1. CrAs₂S₄ [P1̄, #2]: DFT-LDA maximum local spin moment 3.151 Bohr magnetons
2. ErNiSb [F4̄3m, #216], with the lattice vectors of ErNiBi: HSE maximum local spin moment 3.021 Bohr magnetons
3. NiPS₃ [C2/m, #12]: rev-vdW-DF2 maximum local spin moment 1.037 Bohr magnetons [observed: ordered moment = 1.05 μB (monoclinic layered honeycomb, for Ni, quoted from earlier experiment)]
4. Rb₂CuNiCl₆ [P3̄m1, #164], ε_biax = +2% in the (0001) plane: r²SCAN maximum local spin moment 1.579 Bohr magnetons, strain energy 2.388 meV/atom, average in-plane stress (tensile positive) 0.826 GPa
5. VCdBr₄ [C2/m, #12], ferromagnetic alignment: PBEsol+SOC maximum local spin moment 2.598 Bohr magnetons, max. abs. orbital moment on a single atom 0.017 Bohr magnetons
6. NaLiMnS₂ [Cm, #8]: DFT-LDA maximum local spin moment 3.913 Bohr magnetons
7. Mn2O3 [R-3]: r²SCAN maximum local spin moment 4.695 Bohr magnetons [observed: Mn2O3 (Pbca): ordered moment = 3.3 μB (for Mn, 2 K, neutron powder diffraction)]
8. HfFe₂Al [Fm3̄m, #225], +2% strain along [110], no Poisson relaxation: HSE maximum local spin moment 0.747 Bohr magnetons
9. Sr₂NiO₄ [Fd3̄m, #227]: PBEsol+SOC maximum local spin moment 1.936 Bohr magnetons, max. abs. orbital moment on a single atom 0.112 Bohr magnetons
10. C₁₄H₂₄N₂NiO₁₅P₄ [C2/c, #15], ε_biax = +2% in the (001) plane: HSE maximum local spin moment 1.743 Bohr magnetons
11. PdFe₂Te₄ [C2/m, #12], ferromagnetic alignment: SOGGA11 maximum local spin moment 0.944 Bohr magnetons
12. Sc₃CoIn₂ [P4/mmm, #123], under 5 GPa pressure: GGA-PBEsol (remark: doubtful) maximum local spin moment 0.554 Bohr magnetons
13. RbCaVI₂Cl₄ [C2, #5], ferromagnetic (001) sheets with alternating magnetization: HSE maximum local spin moment 1.907 Bohr magnetons
14. rosiaite-type NiSb2O6 [P-31m], at 1.5 GPa: DFT-LDA maximum local spin moment 1.598 Bohr magnetons [observed: NiSb2O6 (P42/mnm) at ambient pressure: ordered moment = 1.6 μB (for Ni, 1.5 K, neutron powder diffraction)]
15. Ti₇In₄ [R3̄m, #166], [0001] axis strained uniaxially by +1%: DFT-LDA (remark: doubtful) maximum local spin moment 0.002 Bohr magnetons
16. Cs₂MnFeC₆N₆ [Fm3̄m, #225]: mBEEF maximum local spin moment 4.536 Bohr magnetons
17. CsRb₂MnO₄ [I4̄2m, #121]: DFT-LDA maximum local spin moment 1.530 Bohr magnetons
18. MnBiO₄ [I4₁/amd, #141], ferromagnetic alignment: LDA+U maximum local spin moment 1.664 Bohr magnetons
19. tetragonal ZnV₂O₄, (100) biaxial strain, ε_∥ = +3%, ε_⊥ = 0: HSE maximum local spin moment 1.838 Bohr magnetons [observed: unstrained ZnV2O4 (I41/amd): ordered moment = 0.65 μB (for V, 1.8 K, neutron powder diffraction)]
20. Y₃CoInS₇ [P6₃, #173]: HLE16 maximum local spin moment 2.231 Bohr magnetons
21. Cu₂FeAlO₄ [P3̄m1, #164], ε_biax = +1% in the (101̄0) plane: r²SCAN maximum local spin moment 4.064 Bohr magnetons
22. LiGaMn₂O₆ [R3, #146], ferromagnetic: PBEsol+SOC maximum local spin moment 2.753 Bohr magnetons, max. abs. orbital moment on a single atom 0.019 Bohr magnetons
23. Ag₂ReF₆ [P3̄m1, #164]: HSE maximum local spin moment 1.518 Bohr magnetons
24. RbKMnF₆ [F4̄3m, #216], tetrahedral magnetic structure: HSE maximum local spin moment 2.883 Bohr magnetons